{"formula": "MgTlO6Br", "sg": "P312", "xc": "GGA-PBEsol", "near-Fermi-level density of states (DOS, window half-width ≈ 0.4 eV) [states/eV per atom]": 0.469}
{"formula": "HfZrFe4", "sg": "P-3m1", "xc": "r2SCAN meta-GGA", "near-Fermi-level density of states (DOS, window half-width ≈ 0.4 eV) [states/eV per atom]": 0.516, "spin polarisation in the vicinity of the Fermi level [%]": 3.13, "largest on-site spin moment [Bohr magnetons]": 2.600}
{"formula": "Zr3IrCoNiAl3", "sg": "P-62c", "xc": "mBEEF", "near-Fermi-level density of states (DOS, window half-width ≈ 0.4 eV) [states/eV per atom]": 0.500, "E − E(P-6 ordering) [meV atom⁻¹]": 3.863}
{"formula": "FeZn13", "sg": "C2/m", "xc": "DFT-LDA", "near-Fermi-level density of states (DOS, window half-width ≈ 0.4 eV) [states/eV per atom]": 0.286}
{"formula": "Y7Ni2TeSe", "sg": "Imm2", "case": "[001] axis strained uniaxially by +0.5%", "xc": "SOGGA", "remark": "doubtful: the average over energy may be far from the value at the Fermi level itself, and can even change the other way", "near-Fermi-level density of states (DOS, window half-width ≈ 0.4 eV) [states/eV per atom]": 0.931}
{"formula": "Y6Cu6InGe2", "sg": "C2/m", "case": "at 10 GPa", "xc": "r2SCAN meta-GGA", "near-Fermi-level density of states (DOS, window half-width ≈ 0.4 eV) [states/eV per atom]": 0.556}
{"formula": "LaY3Ag4O4", "sg": "I4mm", "case": "biaxially strained by +2% in the (100) plane", "xc": "r2SCAN meta-GGA", "near-Fermi-level density of states (DOS, window half-width ≈ 0.4 eV) [states/eV per atom]": 0.217, "strain-induced change in total energy [meV atom⁻¹]": 6.935, "mean in-plane stress (negative in compression) [GPa]": 2.964}
{"formula": "C18H12N2Se2", "sg": "P-1", "case": "at 2 GPa", "xc": "rVV10", "near-Fermi-level density of states (DOS, window half-width ≈ 0.4 eV) [states/eV per atom]": 0.056}
{"formula": "Fe2Pd8Pt", "sg": "C2/m", "xc": "r2SCAN meta-GGA", "near-Fermi-level density of states (DOS, window half-width ≈ 0.4 eV) [states/eV per atom]": 0.762, "spin polarisation in the vicinity of the Fermi level [%]": -37.48, "largest on-site spin moment [Bohr magnetons]": 3.486}
{"formula": "Pd2Pt7AuAg", "sg": "Cm", "xc": "r2SCAN-L", "near-Fermi-level density of states (DOS, window half-width ≈ 0.4 eV) [states/eV per atom]": 1.288}
{"formula": "Hf4NbS8Te2", "sg": "P3m1", "xc": "HSE06 hybrid DFT", "near-Fermi-level density of states (DOS, window half-width ≈ 0.4 eV) [states/eV per atom]": 0.246}
{"formula": "YSc2Hf3N6", "sg": "C2/m", "case": "biaxially strained by +2% in the (010) plane", "xc": "BEEF-vdW", "near-Fermi-level density of states (DOS, window half-width ≈ 0.4 eV) [states/eV per atom]": 0.255}
{"formula": "TaSe5", "sg": "Cmcm", "case": "biaxially strained by +1% in the (100) plane", "xc": "HSE06+D3(BJ)", "near-Fermi-level density of states (DOS, window half-width ≈ 0.4 eV) [states/eV per atom]": 0.246, "strain-induced change in total energy [meV atom⁻¹]": 1.108, "mean in-plane stress (negative in compression) [GPa]": 0.736}
{"formula": "LTO La2NiO4", "case": "under 10 GPa pressure", "xc": "r2SCAN meta-GGA", "near-Fermi-level density of states (DOS, window half-width ≈ 0.4 eV) [states/eV per atom]": 0.092, "spin polarisation in the vicinity of the Fermi level [%]": -22.83, "largest on-site spin moment [Bohr magnetons]": 1.621, "experiment": "La2NiO4 (Cmce) at ambient pressure: ordered moment 1.7 μB (for Ni, roughly, by neutron diffraction)"}
{"formula": "Y2Fe17", "sg": "R-3m", "xc": "GGA-PBEsol", "near-Fermi-level density of states (DOS, window half-width ≈ 0.4 eV) [states/eV per atom]": 1.324, "spin polarisation in the vicinity of the Fermi level [%]": 2.65, "largest on-site spin moment [Bohr magnetons]": 2.409, "experiment": "ordered moment 1.94 μB (for Fe, 10 K, neutron powder diffraction)"}
{"formula": "Mn2Ga2AlIn", "sg": "Pmm2", "case": "0% unlike-species pairs, Pmm2 ordering", "xc": "r2SCAN meta-GGA", "near-Fermi-level density of states (DOS, window half-width ≈ 0.4 eV) [states/eV per atom]": 0.477, "spin polarisation in the vicinity of the Fermi level [%]": -21.98, "largest on-site spin moment [Bohr magnetons]": 2.709}
{"formula": "Rh6CuNiAl4", "sg": "I4/mmm", "xc": "GGA-PBEsol", "near-Fermi-level density of states (DOS, window half-width ≈ 0.4 eV) [states/eV per atom]": 0.698, "spin polarisation in the vicinity of the Fermi level [%]": -23.38, "largest on-site spin moment [Bohr magnetons]": 0.804}
{"formula": "YZr4O10", "sg": "I4/m", "case": "+3% shear strain between [110] and [001]", "xc": "GGA-PBEsol", "near-Fermi-level density of states (DOS, window half-width ≈ 0.4 eV) [states/eV per atom]": 0.511, "strain-induced change in total energy [meV atom⁻¹]": 2.045, "σ_shear [GPa]": 1.943}
{"formula": "Zn2In2GaGe", "sg": "P-1", "case": "33% unlike-species pairs, P-1 ordering", "xc": "r2SCAN+SOC", "near-Fermi-level density of states (DOS, window half-width ≈ 0.4 eV) [states/eV per atom]": 0.333}
{"formula": "NpGa3", "sg": "P4/mmm", "xc": "r2SCAN meta-GGA", "remark": "not the ground state", "near-Fermi-level density of states (DOS, window half-width ≈ 0.4 eV) [states/eV per atom]": 0.908, "largest on-site spin moment [Bohr magnetons]": 3.561, "experiment": "NpGa3 (Pm-3m): ordered moment 1.56 μB (polycrystal, for Np, 237Np Mössbauer hyperfine field)"}
{"formula": "Au3AgBi2In2", "sg": "Pmm2", "xc": "HSE06 hybrid DFT", "near-Fermi-level density of states (DOS, window half-width ≈ 0.4 eV) [states/eV per atom]": 0.323}
{"formula": "Sc3Ni2Cu", "sg": "P-3m1", "xc": "vdW-DF3-opt1", "near-Fermi-level density of states (DOS, window half-width ≈ 0.4 eV) [states/eV per atom]": 0.730}
{"formula": "BaAg2CuF8", "sg": "I-4", "xc": "r2SCAN meta-GGA", "near-Fermi-level density of states (DOS, window half-width ≈ 0.4 eV) [states/eV per atom]": 0.250, "spin polarisation in the vicinity of the Fermi level [%]": 11.88, "largest on-site spin moment [Bohr magnetons]": 0.714}
{"formula": "Zr2MnIr2ZnAl2", "sg": "Fmm2", "xc": "GGA-PBEsol", "near-Fermi-level density of states (DOS, window half-width ≈ 0.4 eV) [states/eV per atom]": 0.536}
{"formula": "Lu6Se5", "sg": "C2/m", "xc": "SOGGA", "near-Fermi-level density of states (DOS, window half-width ≈ 0.4 eV) [states/eV per atom]": 0.550}
{"formula": "Au7Ni2In2", "sg": "Immm", "xc": "optB88-vdW", "near-Fermi-level density of states (DOS, window half-width ≈ 0.4 eV) [states/eV per atom]": 0.488}
{"formula": "Ti3Co3RuAl", "sg": "C2221", "case": "strained +2.25% in shear between [100] and [010]", "xc": "r2SCAN meta-GGA", "near-Fermi-level density of states (DOS, window half-width ≈ 0.4 eV) [states/eV per atom]": 0.398, "spin polarisation in the vicinity of the Fermi level [%]": 79.07, "largest on-site spin moment [Bohr magnetons]": 1.216, "strain-induced change in total energy [meV atom⁻¹]": 2.242, "σ_shear [GPa]": 2.410}
{"formula": "Ni3GaVSe8", "sg": "R3m", "case": "on the lattice of Mn3GaVSe8", "xc": "r2SCAN meta-GGA", "near-Fermi-level density of states (DOS, window half-width ≈ 0.4 eV) [states/eV per atom]": 0.533}
{"formula": "NpAlGa", "sg": "P6/mmm", "case": "biaxially strained by +2.4% in the (0001) plane", "xc": "optB86b-vdW", "near-Fermi-level density of states (DOS, window half-width ≈ 0.4 eV) [states/eV per atom]": 1.540, "spin polarisation in the vicinity of the Fermi level [%]": 33.52, "largest on-site spin moment [Bohr magnetons]": 3.656}
{"formula": "TaWSe5", "sg": "C2/c", "xc": "r2SCAN meta-GGA", "near-Fermi-level density of states (DOS, window half-width ≈ 0.4 eV) [states/eV per atom]": 0.581}
{"formula": "Nb3WFe2", "sg": "P4/mmm", "case": "ferromagnetic (110) planes stacked antiferromagnetically", "xc": "SCAN", "near-Fermi-level density of states (DOS, window half-width ≈ 0.4 eV) [states/eV per atom]": 0.874, "largest on-site spin moment [Bohr magnetons]": 1.573}
{"formula": "Ti4CoSe8", "sg": "C2/m", "xc": "r2SCAN meta-GGA", "near-Fermi-level density of states (DOS, window half-width ≈ 0.4 eV) [states/eV per atom]": 0.444, "spin polarisation in the vicinity of the Fermi level [%]": -21.37, "largest on-site spin moment [Bohr magnetons]": 1.912}